Within DFT-r2SCAN, Ag3Na4RbF12 [Im-3, no. 204] is found to have a Curie point T_c of 1.1 K, a mean-field critical temperature of 1.3 K, a T_CW of 1.3 K, a magnon bandwidth W of 1.4 meV, a magnon stiffness of 6.1 meV Å² and an exchange stiffness of 0.02 pJ/m.

Within r²SCAN+rVV10, Zn2Sn2Sb3P [C2] is found to have a F_vib(200 K) of -2 meV atom⁻¹.

Within r²SCAN with hybrid band edges, amorphous Ti0.7Y0.3O1.85 on 4H-SiC (remark: a learned potential made the glass; this method failed a lab check: barrier for electrons) is found to have a conduction band discontinuity (Ti0.7Y0.3O1.85 minus 4H-SiC) of -0.333 eV.

IrSm2K2O7 [R-3c, no. 167] was studied in DFT-r2SCAN, where its Ir quadrupolar coupling magnitude equals 147 MHz and its highest ν_NQR(Ir) equals 73.6 MHz.

Within r²SCAN shifted to the HSE06 gap, CdHgCsF6 [C2/m, no. 12] is found to have a direct contribution to the absorption coefficient at 589 nm of 30 per μm.

La6RuRh2Ir [R3] was studied in DFT-r2SCAN, where its Ir quadrupolar coupling magnitude equals 284 MHz and its highest ν_NQR(Ir) equals 142 MHz.

CB electrons in Mo2TeSe2S [P3m1, no. 156] was studied in r²SCAN + SOC (remark: The undoped crystal's own electrons and holes change the coefficient by 10 μV/K or more up to 10²⁰ per cm³ at 300 K, up to 10²⁰ at 600 K and up to 10²⁰ at 900 K, and the second set's often at heavier doping and lower temperature too. Those values, of which some even have their sign reversed, hang on the overlap, and on giving electrons and holes the same relaxation time. r2SCAN can close a real gap. HSE06 gives these bands no gap), where its (S²σ/τ)_max at T = 300 K equals 1.2 ×10¹⁰ W/(m K² s), its (S²σ/τ)_max at T = 600 K equals 2.3 ×10¹⁰ W/(m K² s) and its (S²σ/τ)_max at T = 900 K equals 3.1 ×10¹⁰ W/(m K² s).

Within DFT-r2SCAN, Pt6AgZn [P4/mmm] is found to have a main component V_zz of the EFG tensor at Ag of 0.17 ×10²¹ V/m².

NpO2F2 [R-3m, no. 166] was studied in r²SCAN+rVV10, where its total magnetic moment per atom equals 0.2 μB/atom.

Within r²SCAN + SOC, EuBaI2F2 [P4mm, no. 99] is found to have an orbital moment of Eu for c-axis magnetisation of -0.004 μB and a Eu orbital moment for magnetization along the a axis of -0.001 μB.

Interstitial Ti (Ti_i) in Sn3TiO8 [Immm, no. 71] (in the growth that favours it most) was studied in r²SCAN with HSE06 band edges (remark: further charges may be stable), where its defect formation energy at mid-gap equals 0.13 eV.

half-Heusler ZrNiSn [F-43m] (on the r2SCAN structure) was studied in G0W0 and the Wannier-Mott model, for the lowest exciton, which may be dark or indirect (remark: estimated for the indirect exciton, with the direct one at 1.29 eV, and with the binding by the Wannier–Mott model), where its calculated optical bandgap (E_g^opt) equals 0.71 eV. In experiments on ZrNiSn (F-43m), the band gap is 0.5 eV (half-Heusler, single crystal, angle-resolved photoemission spectroscopy).